{"compound": "Sr3CrN3", "space_group": "P63/m", "system": "Fe substituting for Cr, 1 in 4", "method": "r2SCAN meta-GGA", "a-axis lattice constant [Å]": 7.747, "c-axis lattice parameter [Å]": 5.240, "average bond length at the dopant site (3 nearest neighbors) [Å]": 1.765, "atomic volume change ΔΩ/Ω_0 [%]": -0.795}
{"compound": "Sn3Se2Te", "space_group": "P-3m1", "method": "DFT (PBEsol)", "a-axis lattice constant [Å]": 4.286, "c-axis lattice parameter [Å]": 10.49}
{"compound": "Sn4S5Se3", "space_group": "Cm", "method": "DFT (PBEsol)", "a-axis lattice constant [Å]": 12.76, "b [Å]": 7.550, "c-axis lattice parameter [Å]": 7.372, "mass density [g/cm3]": 4.955, "average nearest-neighbour interatomic distance [Å]": 2.608, "conventional unit cell angle β [deg]": 124.6}
{"compound": "Ge2SiC", "space_group": "P3m1", "system": "P-for-Si substitution, substituted fraction x = 1/9", "method": "DFT (PBEsol)", "a-axis lattice constant [Å]": 3.547, "c-axis lattice parameter [Å]": 5.986, "mean dopant–nearest-neighbour distance [Å]": 1.861, "atomic volume change ΔΩ/Ω_0 [%]": 0.022}
{"compound": "Ta3Sn", "space_group": "Pm-3n", "method": "DFT (PBEsol)", "a-axis lattice constant [Å]": 5.263, "mass density [g/cm3]": 15.07, "average nearest-neighbour interatomic distance [Å]": 2.709, "mean Sn–neighbor distance (12 nearest neighbors) [Å]": 2.942, "experiment": "a = 5.28 Å (A15)"}
{"compound": "Cd3SSe2", "space_group": "Cm", "method": "r2SCAN meta-GGA", "a-axis lattice constant [Å]": 15.79, "b [Å]": 4.281, "c-axis lattice parameter [Å]": 10.18, "conventional unit cell angle β [deg]": 105.3}
{"compound": "Na5ReO6", "space_group": "C2/m", "system": "Mg substituting for Na (site 1 of 3), 20% Mg", "method": "DFT (PBE)", "a-axis lattice constant [Å]": 5.484, "b [Å]": 9.492, "c-axis lattice parameter [Å]": 5.717, "average bond length at the dopant site (6 nearest neighbors) [Å]": 2.146, "atomic volume change ΔΩ/Ω_0 [%]": -6.222}
{"compound": "InGaPAs", "space_group": "P-4m2", "system": "Cd substituting for Ga, under +1.5% of biaxial strain in the (001) plane (on the ordered crystal's own axes), 1 in 8", "method": "DFT (PBEsol)", "a-axis lattice constant [Å]": 4.130, "c-axis lattice parameter [Å]": 11.52, "average bond length at the dopant site (4 nearest neighbors) [Å]": 2.568, "atomic volume change ΔΩ/Ω_0 [%]": 1.040}
{"compound": "CdZnO2", "space_group": "P3m1", "system": "F-for-O substitution (next to 1 Cd and 3 Zn), substituted fraction x = 1/18", "method": "DFT (PBEsol)", "a-axis lattice constant [Å]": 3.404, "c-axis lattice parameter [Å]": 5.649, "average bond length at the dopant site (4 nearest neighbors) [Å]": 2.315, "atomic volume change ΔΩ/Ω_0 [%]": 1.722}
{"compound": "Ge3Si3N8", "space_group": "P-6", "system": "Al-for-Ge substitution, substituted fraction x = 1/6", "method": "DFT (PBEsol)", "a-axis lattice constant [Å]": 7.850, "c-axis lattice parameter [Å]": 2.991, "average bond length at the dopant site (4 nearest neighbors) [Å]": 1.843, "atomic volume change ΔΩ/Ω_0 [%]": 0.346}
{"compound": "Si (silicon)", "system": "Sb on a lattice site, substituted fraction x = 1/54", "method": "r2SCAN meta-GGA", "a-axis lattice constant [Å]": 5.456, "average bond length at the dopant site (4 nearest neighbors) [Å]": 2.557, "atomic volume change ΔΩ/Ω_0 [%]": 0.887}
{"compound": "BaCd2Sb2", "space_group": "P-3m1", "method": "DFT (PBEsol)", "a-axis lattice constant [Å]": 4.771, "c-axis lattice parameter [Å]": 7.976, "experiment": "a = 4.77, c = 8.08 Å (single crystal, single-crystal X-ray diffraction)"}
{"compound": "Ti2RuAl", "space_group": "P4/mmm", "method": "DFT (PBEsol)", "remark": "doubtful: differences from other cells or methods may come from unequal k-meshes, smearings or other settings", "a-axis lattice constant [Å]": 4.241, "c-axis lattice parameter [Å]": 3.288}
{"compound": "HfPtSi2", "space_group": "Pmc21", "method": "DFT (PBE)", "a-axis lattice constant [Å]": 3.167, "b [Å]": 6.837, "c-axis lattice parameter [Å]": 6.161, "mass density [g/cm3]": 10.70, "average nearest-neighbour interatomic distance [Å]": 2.569, "min. internuclear distance [Å]": 2.495}
{"compound": "MgS", "space_group": "P63mc", "method": "DFT-LDA", "a-axis lattice constant [Å]": 3.973, "c-axis lattice parameter [Å]": 12.85, "mass density [g/cm3]": 2.132, "average nearest-neighbour interatomic distance [Å]": 2.423, "min. internuclear distance [Å]": 2.421, "experiment": "MgS (cubic, Fm-3m): density = 2.68 g/cm³ (theoretical density)"}
{"compound": "B20 cobalt monogermanide", "system": "Si-for-Ge substitution, substituted fraction x = 1/16", "method": "DFT (PBE)", "a-axis lattice constant [Å]": 4.623, "average bond length at the dopant site (13 nearest neighbors) [Å]": 2.629, "atomic volume change ΔΩ/Ω_0 [%]": -0.842}